With SCAN+rVV10, we obtain for rhombohedral NiCrF6 [R-3, no. 148] a magnetic moment of 0.00 μB/atom. Calculations on orthorhombic Pd3Fe8Mn [Pmmm, no. 47] with SevenNet-0 (machine-learned potential) yield a formation enthalpy of -0.01 eV/atom. With HSE06+D3, we obtain for triclinic C4H15B11Br6Ge [P-1, no. 2] an atomic volume of 13.7 Å³/atom. With LDA, we obtain for WCr2PtC [P4/mmm] (+0.5% biaxial strain in the (001) plane) a magnetic moment of 0.00 μB/atom. With PBE+U, we obtain for orthorhombic WVKO6 [Ima2, no. 46] a largest local magnetic moment (spin contribution) of 0.000 Bohr magnetons. With PBEsol, we obtain for Hg2Mg5S7 [I-4m2] a Debye temperature Θ_D from the average sound velocity of 250.1 K. With PBEsol+D3(BJ), we obtain for monoclinic Ga2CuLiSe2S2 [C2, no. 5] a calculated lowest direct band-gap energy E_dir of 1.256 eV. Calculations on tetragonal Hg4CdSe2Te3 [I-4m2, no. 119] with SevenNet-l3i5 (machine-learned potential) yield a formation enthalpy of -0.24 eV/atom. With PET-MAD-S 1.6 (machine-learned potential), we obtain for cubic Ti3TaC4 [Pm-3m, no. 221] (with the lattice vectors of Hf3TaC4) a bulk elastic modulus of 159 GPa. Calculations on VIr4Ni3 [I4/mmm] with PBEsol yield a formation enthalpy of -0.17 eV/atom. Calculations on trigonal Sn2In3Pd4Sb [P3m1, no. 156] with PET-OMat-S (machine-learned potential) yield a formation enthalpy of -0.40 eV/atom. With PBEsol, we obtain for orthorhombic Rb2SiAsP [Ima2, no. 46] an atomic volume of 30.5 Å³/atom. With MACE-MPA-0 (machine-learned potential), we obtain for orthorhombic AgK7O4 [Imm2, no. 44] (remark: without LO-TO splitting) a highest-frequency Γ mode without LO–TO splitting of 312 cm^-1. With r2SCAN, we obtain for orthorhombic Ni5Ge [Cmme, no. 67] (in the ferromagnetic phase) a lattice parameter a of 4.993 angstrom, a unit cell dimension b of 6.924 angstrom, a length of lattice vector c of 7.550 angstrom, a density of 9.316 g cm⁻³ and a mean nearest-neighbour distance of 2.470 angstrom. With r2SCAN+rVV10, we obtain for PbSnS2 [Amm2] (-1% biaxial strain in the (001) plane) a distance from sulfur to the furthest atom in its first coordination sphere of 2.893 angstrom and a strain perpendicular to the (001) plane of 0.518 %. With PBEsol, we obtain for hexagonal Ru7V [P-6m2, no. 187] (remark: without LO-TO splitting) a highest-frequency Γ mode without LO–TO splitting of 244 cm^-1. Calculations on Hf2Ir2Co2InSn [P-4m2] with PET-OMat-S (machine-learned potential) yield a shear modulus (VRH average) of 55.78 GPa, a Hill-averaged Young's modulus of 149.3 GPa, an elastic tensor component C11 of 257.2 GPa, an elastic tensor component C12 of 100.1 GPa, an elastic tensor component C13 of 120.7 GPa and an elastic tensor component C33 of 191.3 GPa. Calculations on Cu4AlGa2BS8 [C2] (-0.5% biaxial strain in the (001) plane) with PBEsol yield an E_strain of 0.509 meV per atom and an average in-plane stress (tensile positive) of -0.884 GPa. With LDA+U, we obtain for Mn2NiO8 [P-3] (spins up-up-down) a largest local magnetic moment (spin contribution) of 1.526 Bohr magnetons and a relative energy E_rel (ferromagnetic start = 0) of 3.010 meV per Ni atom. Calculations on orthorhombic ZrHf3O8 [Cmmm, no. 65] with r2SCAN yield a formation enthalpy of -3.71 eV/atom. Calculations on Sr5LaN4 [C2/m] (+0.5% biaxial strain in the (100) plane) with PET-MAD-S 1.6 (machine-learned potential) yield an atomic volume of 23.9 Å³/atom. With LDA, we obtain for monoclinic Ni5CrC2N2 [Cm, no. 8] (under an applied pressure of 3 GPa) a near-Fermi-level density of states (DOS, window half-width ≈ 0.2 eV) of 0.586 states/eV per atom. With PBEsol+DMFT, we obtain for tetragonal Co2TiZr [P4/mmm, no. 123] (P4/mmm site ordering, fraction of unlike pairs = 33%) a maximum equal-time d-shell moment of 1.612 Bohr magnetons. With HSE06, we obtain for FeSi-type ruthenium monosilicide [P213, no. 198] (uniaxial strain ∥ [110]: +2.4%, transverse dimensions constant) a calculated band gap of 0.69 eV. In experiments on unstrained RuSi (P213), the band gap is 0.26 eV (electrical transport). With r2SCAN, we obtain for orthorhombic Mo5CrTa6 [Immm, no. 71] a formation enthalpy of -0.13 eV/atom. Calculations on MgWN2 [P63/mmc] (+1% biaxial strain in the (0001) plane) with HSE06 yield a calculated band gap of 1.34 eV. Calculations on monoclinic Sc2HfLa6 [C2/m, no. 12] (C2/m site ordering, fraction of unlike pairs = 67%) with r2SCAN (remark: doubtful: it includes the strain energy of another functional's geometry) yield an energy relative to the ordered Immm structure of 3.868 meV per atom. Calculations on rhombohedral Sn3Ge12Si [R3m, no. 160] (-0.8% isotropic strain within the (0001) plane) with HSE06 yield an E_strain of 1.589 meV per atom and an average in-plane stress (tensile positive) of -1.323 GPa. With PBEsol, we obtain for orthorhombic PdV2Ta6 [Immm, no. 71] (uniaxial strain ∥ [010]: +1.5%, transverse dimensions constant) a near-Fermi-level density of states (DOS, window half-width ≈ 0.2 eV) of 0.903 states/eV per atom, an E_strain of 3.526 meV per atom and a longitudinal stress in uniaxial tension (+) or compression (−) of 4.400 GPa. With HSE06, we obtain for rhombohedral Mn3CrV2 [R-3m, no. 166] an atomic volume of 11.5 Å³/atom. With PET-OMat-S (machine-learned potential), we obtain for trigonal Ni2RhRu7 [P3m1, no. 156] a lowest zone-centre optic mode frequency (negative when imaginary) of 47.32 cm^-1. Calculations on tetragonal SnNi2La2SiC2 [P4mm, no. 99] with PBEsol yield a formation enthalpy of -0.28 eV/atom.